First-principles data

With r2SCAN, we obtain for rhombohedral Co3AlO6 [R3] a bulk elastic modulus of 272 GPa.

Calculations on orthorhombic ScHf2Ir2PtSnBiTe [Imm2] with r2SCAN yield a bulk elastic modulus of 140 GPa.

Calculations on YbIr4Ge2P10 [C2/m] with r2SCAN yield a bulk elastic modulus of 172 GPa.

With r2SCAN, we obtain for scheelite LiYF4 a bulk elastic modulus of 87 GPa. Measurements on it find a bulk modulus of 81 GPa (Voigt average of ultrasonic elastic constants).

With r2SCAN, we obtain for cubic MnAg7 [Fm-3m] a bulk elastic modulus of 101 GPa.

With r2SCAN, we obtain for monoclinic Ga2Nb4O13 [C2/m] a bulk elastic modulus of 188 GPa.

Calculations on MnHf4S8 [F-43m] with r2SCAN+rVV10 yield a bulk elastic modulus of 68 GPa.

With r2SCAN, we obtain for tetragonal Li5Mg2AlP4 [I-42m] a bulk elastic modulus of 55 GPa.